Simulation summary

Formula & Space group & Theory & Volume [Å³ per atom] & observed \\
\hline
Ag1 K4 O4 P1 & P2$_{1}$/m & r²SCAN & 20.3 & - \\
Al6 La5 Nd1 O18 & P321 & r²SCAN & 10.9 & - \\
NiMn5N5 & P4/mmm & r²SCAN & 9.5 & - \\
As1 O5 Ta1 & C2 & r²SCAN & 12.4 & - \\
LiTlMg4Zn2O8 & I4/mmm & r²SCAN & 10.0 & - \\
Be2 Bi2 Na1 & I4/mmm & r²SCAN & 23.4 & - \\
Ca2 Hg11 Pb5 & P3m1 & r²SCAN & 26.6 & - \\
As4 Rb5 Ta1 Tl2 & Pnma & r2SCAN+rVV10 & 34.0 & - \\
Lu5In5Te8Se2 & R-3m & r²SCAN & 32.0 & - \\
Cd(IO3)2 & P21 & r2SCAN+rVV10 & 14.9 & Cd(IO3)2 (P212121): volume = 15.86 Å³/atom (diffraction) \\
Cd1 Hg1 Ti3 & I4mm & GGA-PBEsol & 17.7 & - \\
Co1 Fe1 Mn1 Si1 & P4$_{2}$/mmc & r²SCAN & 10.8 & - \\
Cu1 Ge1 N4 P1 Zn1 & I$\bar{4}$ & HSE & 10.4 & - \\
MgAl2GeN4 & I-42m & r²SCAN & 11.0 & - \\
BeAs2O6 & P42/mnm & r²SCAN & 8.5 & - \\
As1 Ga1 Se1 Si1 & P$\bar{6}$m2 & vdW-DF3-opt2 & 23.6 & - \\
MoO$_{3}$ (molybdenum(VI) oxide) & C2/m & r2SCAN+rVV10 & 13.4 & MoO3 (Pnma): volume = 12.69 Å³/atom (diffraction) \\
C4 N1 Nb5 & P3m1 & r²SCAN & 11.2 & - \\
Ag1 Ga1 Ge1 P4 Si1 & I$\bar{4}$ & r²SCAN & 20.1 & - \\
HgTe6 & C2 & r²SCAN & 35.1 & - \\
Al1 Zr5 & P$\bar{6}$m2 & r²SCAN & 22.1 & - \\
Cu2In3Al & P4/nmm & r²SCAN & 19.4 & - \\
TiP$_{2}$O$_{7}$ (titanium(IV) pyrophosphate) & P4bm & r2SCAN+rVV10 & 14.1 & - \\
Sn1 Ta3 & Cmcm & GGA-PBEsol & 18.8 & Sn1 Ta3 (Pm-3n): volume = 18.36 Å³/atom (diffraction) \\